trigonal Ge2S5Sb2 (No. 164) was studied in LDA (remark: doubtful: the gap is so narrow that the bands may be crossed or inverted), where its calculated E_gap equals 0.02 eV.
orthorhombic ordered Hf0.25Zr0.75Se2 (No. 21) was studied in GGA-PBE, where its calculated E_gap equals 0.00 eV.
Within GGA-PBEsol, corundum-type In2O3 (R-3c) is found to have a calculated E_gap of 0.87 eV. Experimentally, In2O3 (R-3c) has an optical gap of 3.7 eV (corundum (α)).
Within r²SCAN, rhombohedral As2NaSn2 (No. 166) (under biaxial strain of -0.75% in the (0001) plane) is found to have a calculated E_gap of 0.00 eV. In the lab, unstrained As2NaSn2 (R-3m) shows a band gap of 0 eV (metallic, no gap).
Within WC, PbCdS2 (P4/mmm) (on the lattice of PbCdSe2) is found to have a calculated E_gap of 0.00 eV.
Within GGA-PBEsol, cubic Ba2LaNbO6 (No. 225) is found to have a calculated E_gap of 3.07 eV.
MgO (F-43m) was studied in GW (G0W0 from PBE), where its calculated E_gap equals 5.98 eV. When MgO (Fm-3m) is measured, the band gap is 7.8 eV (direct).
trigonal In2NP (No. 156) was studied in HSE, where its calculated E_gap equals 0.00 eV.